crystal, space group, system, method, remark, result, lab value
AuPd, "Fd-3m, No. 227", superlattice with 2/2 periodicity, TPSS, -, cell volume per atom 16.3 Å³/atom, -
Co4LuNb, "F-43m, No. 216", -, WC, doubtful: it includes the strain energy of another functional's geometry, E_f -0.20 eV/atom, -
Pd6SSe, "Amm2, No. 38", superlattice with 1/1 periodicity, HSE, -, cell volume per atom 16.1 Å³/atom, -
Cl2Eu2FH, "P-4m2, No. 115", superlattice with 1/1 periodicity, WC, -, electron effective mass 0.70 mₑ, -
LiSmTe2, "R-3m, No. 166", -, r²SCAN, -, cell volume per atom 30.4 Å³/atom, -
CsRbSb2Zn2, "P-3m1, No. 164", -, PET-OMat-S (machine-learned potential), -, cell volume per atom 36.3 Å³/atom, -
B2Mn, "P6/mmm, No. 191", -, SevenNet-0 (machine-learned potential), not the ground state, cell volume per atom 7.5 Å³/atom, volume = 7.93 Å³/atom (diffraction)
ScAlTe3, Imm2, 1 + 1 superlattice, WC, doubtful: it includes the strain energy of another functional's geometry, E_f -0.58 eV/atom, -
AgGaPd2, "P4/mmm, No. 123", -, GGA-PBEsol, -, E_f -0.46 eV/atom, -
Ti8VMo, P4/n, 2 + 2 superlattice, GGA-PBEsol, -, cell volume per atom 16.0 Å³/atom, -
AsPZn, "R3m, No. 160", -, WC, -, theoretical band gap 0.00 eV, -
L12 AgPt3, -, -, LAK, -, E_f -0.01 eV/atom, -
FeScSeSi, "C2/m, No. 12", superlattice with 2/2 periodicity, r²SCAN, -, magnetization M 0.58 Bohr magnetons per atom, -
CoRu2Sb, "P4/mmm, No. 123", -, AM05, not the ground state, magnetization M 0.46 Bohr magnetons per atom, -
Ag2GaInPt4, "P4/mmm, No. 123", superlattice with 2/2 periodicity, GGA-PBEsol, -, N(E) within ~0.4 eV of EF 0.283 states/eV per atom, -
CrFeIr2, "Pmm2, No. 25", superlattice with 1/1 periodicity, SevenNet-0 (machine-learned potential), -, G_VRH 63.82 GPa; modulus of elasticity (Hill average) 179.0 GPa; ω_max(Γ) of the simulation cell 231.4 1/cm; isotropic Poisson ratio (VRH) 0.402; isotropic aggregate VP 4.989 km s⁻¹; transverse sound velocity vt of the polycrystalline aggregate 2.017 km s⁻¹, -
AlB2-type B2Ti, -, -, GGA-PBEsol, -, theoretical band gap 0.00 eV, "band gap = 0 eV (a metal, no gap)"
B2C2LiNa, "P-3m1, No. 164", superlattice with 1/1 periodicity, PBE0@PBE, -, theoretical band gap 2.56 eV, -
Co4GaGe2Li, "P4/nmm, No. 129", superlattice with 2/2 periodicity, PET-OMat-S (machine-learned potential), -, cell volume per atom 11.6 Å³/atom, -
Au3Ce2GaLa2, "Pmm2, No. 25", superlattice with 1/1 periodicity, PET-OMat-S (machine-learned potential), -, cell volume per atom 27.1 Å³/atom, -
LaScAg2Cd2P4, P3m1, 1 + 1 superlattice, GGA-PBEsol, -, reciprocal of the direction-averaged inverse hole effective mass 0.174 mₑ, -
AlCo2GaMn2Rh2, "P-4m2, No. 115", superlattice with 2/2 periodicity, GGA-PBEsol, -, cell volume per atom 12.3 Å³/atom, -
Al2B2N3Sb, "R3m, No. 160", -, r2SCAN+rVV10, -, N(E) within ~0.4 eV of EF 0.093 states/eV per atom, -
HfS4Ti, "P-6m2, No. 187", superlattice with 1/1 periodicity, HSE06+D3(BJ), -, theoretical band gap 0.64 eV, -